Calculated properties

| Compound | Symmetry | System | Method | Remark | Result | experiment |
|---|---|---|---|---|---|---|
| hcp Ru | P63/mmc | (10-10) surface, 18.6 Å film | DFT (PBEsol) | - | γ<sub>surf</sub> 3.45 J m⁻² | - |
| Co1 Fe1 | Cmmm, orthorhombic | (100) slab, d<sub>slab</sub> = 8.3 Å | DFT (PBEsol) | - | γ<sub>surf</sub> 2.88 J m⁻² | - |
| Ge1 Se1 Sn2 Te2 | P3m1, trigonal | substitutional indium on the tin site (In<sub>Sn</sub>) (6-fold site), dopant: In, 12.5% | DFT (PBE) | - | length of lattice vector a 4.306 angstrom; c-axis lattice parameter 11.10 angstrom; ⟨d⟩ from the doped site to its 6 NNs 3.210 angstrom; relative change in volume per atom -0.601 % | - |
| ordered Hf<sub>0.2</sub>Ti<sub>0.8</sub>N | R-3m, rhombohedral | substitutional lead on the hafnium site (Pb<sub>Hf</sub>), substitution level 1/4 | DFT (PBE) | - | D(E) averaged from about 0.4 eV below to about 0.4 eV above E<sub>F</sub> 0.401 states/eV per atom | - |
| Al1 I3 O9 | P6<sub>3</sub>, hexagonal | - | DFT (PBEsol) | - | heat of formation -0.96 eV/atom | - |
| Ag1 Co2 Cu4 | C2/m, monoclinic | (100) slab, d<sub>slab</sub> = 10.5 Å | DFT (PBE) | - | γ<sub>surf</sub> 1.70 J m⁻² | - |
| Ca3 F8 Pb1 | Pm-3m, cubic | substitutional chlorine on the fluorine site (Cl<sub>F</sub>), substitution level 1/16 | DFT (PBE) | - | length of lattice vector a 5.750 angstrom; ⟨d⟩ from the doped site to its 10 NNs 2.847 angstrom; relative change in volume per atom 5.701 % | - |
| Al1 In1 N6 Sc4 | C2/m, monoclinic | - | DFT (r2SCAN) | - | hole effective mass (harmonic mean over directions) 0.519 m_0; G<sub>VRH</sub> 146.6 GPa; E<sub>VRH</sub> 357.8 GPa; mixing energy relative to Sc<sub>2</sub>AlN<sub>3</sub> and Sc<sub>2</sub>InN<sub>3</sub> in the Immm structure 9.709 meV atom⁻¹; Poisson's ratio ν<sub>H</sub> in the Hill approximation 0.221; longitudinal sound speed in the polycrystalline material 8.989 km/s | - |
| demicheleite-(I) (BiSI) | Pnma, orthorhombic | (010) slab, d<sub>slab</sub> = 6.2 Å | LAK | - | electron affinity χ 4.01 eV | BiSI (Pnma): electron affinity = 4.3 eV (film, nanostructure, UPS ionisation energy minus optical gap) |
| As1 Bi2 Sb1 Se1 Te5 | Pm, monoclinic | - | hybrid DFT (HSE06) | - | calculated band gap 0.32 eV | - |
| zinc-blende CdSe | F-43m, cubic | (110) slab, d<sub>slab</sub> = 8.8 Å | PET-MAD-S 1.6 (machine-learned potential) | - | γ<sub>surf</sub> 0.35 J m⁻² | - |
| orthorhombic ZnSb | Pbca, orthorhombic | (010) slab, d<sub>slab</sub> = 11.5 Å | DFT (PBE) | doubtful: it includes the strain energy of another functional's geometry | γ<sub>surf</sub> 0.31 J m⁻² | - |